| Compound | Space group | Case | Method | Remark | Top optical phonon [cm⁻¹] | expt. |
|---|---|---|---|---|---|---|
| TiAgB | Cmcm, #63 | -1.2% (100) biaxial strain | DFT-r2SCAN | without LO-TO splitting | 889 | - |
| YAlWS6 | P312, #149 | - | DFT-PBEsol | without LO-TO splitting | 409 | - |
| Hf2PbC | P63/mmc | +1.5% biaxial strain in the (0001) plane | DFT-r2SCAN | without LO-TO splitting | 562 | - |
| Ca2MgSe3 | Immm, #71 | - | MACE-MPA-0 (machine-learned potential) | without LO-TO splitting | 198 | - |
| Ti2HfNbC4 | P4mm | - | PET-MAD-S 1.6 (machine-learned potential) | without LO-TO splitting | 661 | - |
| K2CaCdBi2 | P-4m2 | - | DFT-PBEsol | without LO-TO splitting | 191 | - |
| ZnSnSb2 | I-42d, #122 | +1.5% (110) biaxial strain | GAM | without LO-TO splitting | 164 | - |
| CdO | Fm-3m | -1.2% biaxial strain in the (001) plane | PET-OMat-S (machine-learned potential) | without LO-TO splitting | 264 | unstrained CdO (rocksalt, Fm-3m): highest zone-centre phonon = 262 cm⁻¹ (infrared measurements) |